First-principles data

Crystal; Symmetry; System; measured; Method; Result
RbAuZrTe3; P21/m, no. 11; -; -; r2SCAN+rVV10; ΔE_f -0.92 eV per atom
Ba2SrSnSe4; R-3m, no. 166; -; -; r2SCAN+rVV10; ΔE_f -1.86 eV per atom
KLiCdS2; I-4m2, no. 119; -; -; HSEsol; "calculated smallest direct band-gap energy E_g,dir 2.91 eV; volumetric mass density 3.27 g/cm^3; formation energy ΔE_cp relative to the most competing phases 15 meV per atom"
Zr2TiAl4Si3; Amm2, no. 38; -; -; DFT-PBE; "volumetric mass density 4.21 g/cm^3; formation energy ΔE_cp relative to the most competing phases 22 meV per atom; energy of cohesion 5.05 eV per atom; N(E_F) 0.38 per eV per atom"
Sc2Al3Si2; C2/m, no. 12; -; -; DFT-PBE; magnetic moment 0.00 Bohr magnetons per atom
CsAgCl2; I-42d; -; -; DFT (r2SCAN); magnetic moment 0.00 Bohr magnetons per atom
AgCrZrSe4; Imma, no. 74; -; -; DFT (r2SCAN); magnetic moment 0.00 Bohr magnetons per atom
URh2Ge2; P4/nmm, no. 129; -; -; DFT (r2SCAN); "maximum magnetic moment on an individual atom 2.45 μB; saturation magnetic polarisation J_s 0.00 T; abs(P(E_F)) 0.0 %; ferromagnetic stabilization energy relative to the lowest competing magnetic order -32 meV per magnetic atom"
Hg2SnS4; I-4, no. 82; -; -; G0W0@r2SCAN (with r2SCAN's spin-orbit coupling added); "calculated lowest direct energy gap at the G0W0 level including spin–orbit interaction 1.76 eV; calculated E_g,dir − E_g (G0W0+SOC) 0.00 eV"
stannite copper iron tin sulphide; -; -; -; r2SCAN+rVV10; "maximum magnetic moment on an individual atom 3.21 μB; saturation magnetic polarisation J_s 0.00 T; ferromagnetic stabilization energy relative to the lowest competing magnetic order -19 meV per magnetic atom"
MnHf(BO3)2; R-3, no. 148; start: r²SCAN; -; G0W0@r2SCAN; "QP gap E_g from r2SCAN-based G0W0 6.38 eV; minimum spin-conserving direct band gap (r2SCAN+G0W0) 6.39 eV; energy separation between spin-up and spin-down conduction band edges from one-shot GW on r2SCAN 0.00 eV; exchange splitting of the valence band maximum from G₀W₀ on top of r²SCAN 0.00 eV"
NaLiSe; Pnma, no. 62; -; -; hybrid DFT (HSE06); calculated smallest direct band-gap energy E_g,dir 3.49 eV
GdNi2Ge2; I4/mmm, no. 139; -; -; DFT (r2SCAN); B_0 126 GPa
manganese(IV) oxide; Fddd, no. 70; -; MnO2 (P42/mnm): formation enthalpy = -520 kJ/mol (298 K, Kubaschewski thermochemical tables); DFT (r2SCAN); ΔE_f -1.92 eV per atom
BaMg2Si2; I4/mmm; -; -; DFT-PBE; ΔE_f -0.35 eV per atom
TaNbS; P4/nmm; -; -; DFT-PBE; volume 17.4 Å^3/atom